With GGA-PBEsol, we obtain for CrCo2 (space group Cm) an E_form of 0.05 eV atom⁻¹.
Calculations on Cd4SSe2Te (space group Amm2, No. 38) (at 8 GPa) with GGA-PBEsol (remark: doubtful: the gap is so narrow that the bands may be inverted) yield a m_h* (harmonic average over directions) of 0.172 m_e.
Calculations on Sr2MnWO6 (space group P21/c, No. 14) (+1.6% biaxial strain in the (100) plane) with CHGNet 0.3.0 (machine-learned potential) (remark: not the ground state) yield a mean atomic volume of 13.7 Å3/atom. In experiments on unstrained Sr2MnWO6 (P21/c), the volume is 12.92 Å³/atom (diffraction).
With PET-OMat-S (machine-learned potential), we obtain for Ru7Co3 (space group P-6m2) a Voigt–Reuss–Hill shear modulus of 148.9 GPa, a Young's modulus (Voigt–Reuss–Hill average) of 371.9 GPa, an elastic stiffness c11 of 456.4 GPa, an elastic stiffness c12 of 140.3 GPa, an elastic stiffness c13 of 135.7 GPa and an elastic stiffness c33 of 483.8 GPa.
With r²SCAN, we obtain for a sheet of SnGeO4 an E_vac − E_CBM of 5.21 eV.
With GGA-PBEsol, we obtain for Rb2BaPb2Te4 (space group C2/m, No. 12) (on the lattice of Cs2BaPb2Te4) a calculated minimum direct energy gap of 0.870 eV.
Calculations on Ba2CoPtN (space group P4/mmm, No. 123) with HISS yield a magnetic moment of 0.00 μ_B/atom.
With PET-OMat-S (machine-learned potential), we obtain for CoPd3 (space group P4/nmm, No. 129) (on the lattice of CoNi3) a Voigt–Reuss–Hill shear modulus of 183.2 GPa, a Young's modulus (Voigt–Reuss–Hill average) of 502.3 GPa, an elastic stiffness c11 of 1005 GPa, an elastic stiffness c12 of 370.8 GPa, an elastic stiffness c13 of 579.9 GPa and an elastic stiffness c33 of 773.1 GPa.
Calculations on RuNiCu (space group Imm2, No. 44) (at 10 GPa) with GGA-PBEsol yield an average DOS within approximately ±0.2 eV of the Fermi level of 1.421 states/eV per atom and an average electron speed at the Fermi level of 2.135 10⁵ m/s.
Calculations on Hf2CrSi2 (space group C2/m, No. 12) (spins alternating (010) planes) with MS1 yield a magnetic moment of 0.00 μ_B/atom.
Calculations on Sc5Ag4Al (space group P4/mmm, No. 123) with GGA-PBEsol yield an E_form of -0.34 eV atom⁻¹.
With GGA-PBEsol, we obtain for Mg2Hg2ZnSe5 (space group Imm2, No. 44) a mean atomic volume of 26.4 Å3/atom.